Simulation summary

According to RPBE, orthorhombic-II zirconia (compare: structure) has a volume in RPBE of 10.58 Å³ per atom and a formation energy in RPBE of -3.081 eV per atom. Measurements on ZrO2 (P21/c) find a volume of 11.74 Å³/atom (diffraction) and a formation enthalpy of -1101 kJ/mol (at 298.15 K).

At the HSE06 level, orthorhombic CsInBr₄ in Cmc2₁ shows a theoretical least direct gap of 3.26 eV.

According to r2SCAN+rVV10, tetragonal NH₄MnF₃ in P4̄m2 has a density of 2.91 g/cm³, an energy above competing phases of -26 meV/atom and a cohesive energy of 3.88 eV/atom. As measured, NH4MnF3 (cubic perovskite, Pm-3m) has a density of 2.83 g/cm³ (X-ray diffraction).

At the r2SCAN level, tetragonal CaMnF₄ in I4₁/amd shows a volume of 12.4 Å³ per atom.

At the r2SCAN level, monoclinic NaCuFe₂S₄ in Cm shows a theoretical band gap of 0.86 eV.

At the r2SCAN+U level, monoclinic AgNiCo₃O₈ in C2/m shows a swelling on filling with Li of -2.7 %, a mean voltage on filling with Li of 4.06 V, a mean binding energy of Li in the voids of 4.06 eV per atom, a Li atoms taken up per formula unit of 1 and an energy above rivals once filled with Li of 91 meV per atom.

At the r2SCAN+rVV10 level, NaInI4 in P2/c shows a volume of 37.7 Å³ per atom. Experimentally, NaInI4 (P21/c) has a volume of 42.34 Å³/atom (diffraction).

At the r2SCAN level, tetragonal Ni₆SnSe₂ in I4mm (remark: the magnetic order is undecided) shows a largest atomic moment of 0.18 μB, a magnetisation of 0.01 T, a size of the spin polarisation at Fermi level of 22 % and a lead of parallel spins over the best other order of 0.0 meV per magnetic atom.

At the r2SCAN level, PbLu2F8 in C2/m shows a density of 8.27 g/cm³ and a cohesive energy of 5.58 eV/atom.

At the r2SCAN level, rhombohedral Mg₄Mn₃Ni₆Sb₇ in R3 shows a density of 6.54 g/cm³, an energy above competing phases of 17 meV/atom, a cohesive energy of 3.51 eV/atom and a states at Fermi level of 0.42 per eV per atom.

At the HSE06 level, tetragonal BeInAlTe₄ in I4̄ shows a theoretical least direct gap of 1.92 eV.

At the r2SCAN level, the (111) facet of full-Heusler YPd₂Sb shows a surface energy of 1.04 J/m².

According to r2SCAN, Ag3VO4 in R-3 has a volume of 13.9 Å³ per atom. Experimentally, Ag3VO4 (C2/c) has a volume of 14.55 Å³/atom (153 K, diffraction).

According to r2SCAN, orthorhombic ScCrIr₂B₂ in Cmmm has a density of 11.14 g/cm³, a cohesive energy of 6.25 eV/atom and a states at Fermi level of 0.30 per eV per atom.

According to PBE, Fe5Sb4 in P63/mmc has a volume of 16.7 Å³ per atom.

At the PBE level, monoclinic AgF₅ in P2₁/c shows a net moment of 0.00 μB per atom.

According to r2SCAN, ReTc3 in P63/mmc has a net moment of 0.00 μB per atom.

According to r2SCAN+U, monoclinic iron orthotitanate in C2/m has a largest atomic moment of 3.44 μB, a magnetisation of 0.00 T and a lead of parallel spins over the best other order of -52 meV per magnetic atom. As measured, Fe2TiO4 (phase not stated) has an ordered moment of 4.2 μB (for Fe, 4.2 K). As measured, Fe2TiO4 (spinel, Fd-3m) has a saturation moment per atom of 0.0514 μB.

According to r2SCAN+rVV10, monoclinic FrSb₃F₁₀ in C2/m has an energy of formation of -2.55 eV per atom.

At the r2SCAN level, tetragonal KCuCdS₂ in I4̄m2 shows a net moment of 0.00 μB per atom.

According to r2SCAN, tetragonal LaNb₈N in P4/nmm has a net moment of 0.00 μB per atom.

At the r2SCAN level, monoclinic Ni₅Be₄P in C2/m shows a density of 6.57 g/cm³, an energy above competing phases of 34 meV/atom, a cohesive energy of 4.62 eV/atom and a states at Fermi level of 0.46 per eV per atom.

At the r2SCAN level, hexagonal Ti₃Sb₂Te in P6₃/mmc shows a largest atomic moment of 0.96 μB, a magnetisation of 0.00 T, a size of the spin polarisation at Fermi level of 0.0 % and a lead of parallel spins over the best other order of -50 meV per magnetic atom.

According to HSE06, orthorhombic KAs₂BrCl₆ in Cmc2₁ has a theoretical least direct gap of 3.81 eV.

At the r2SCAN+U+rVV10 level, RbVF3 in Pm-3m shows a net moment of 0.00 μB per atom.

At the r2SCAN level, monoclinic RbMn₂I₅ in C2 shows an energy of formation of -1.01 eV per atom.

According to r2SCAN, orthorhombic BaSrPb in Pnma has a volume of 42.4 Å³ per atom.

At the r2SCAN level, hexagonal YFeCo₃B in P6/mmm shows a magnetisation of 0.00 T and a size of the spin polarisation at Fermi level of 0.0 %. Measurements on it find a saturation moment per atom of 0.717 μB.

According to r2SCAN+U, orthorhombic AgNiF₃ in Cmmm has a net moment of 0.00 μB per atom.

According to rev-vdW-DF2, monoclinic HgGaCl₄ in C2/m has a density of 3.79 g/cm³ and an energy above competing phases of 27 meV/atom.

According to r2SCAN+U+rVV10, triclinic NiMn₂Cl₆ in P1̄ has an energy of formation of -1.40 eV per atom.

At the r2SCAN level, Li3UO4 in I4/mmm shows a largest atomic moment of 0.83 μB, a magnetisation of 0.00 T and a lead of parallel spins over the best other order of -5 meV per magnetic atom.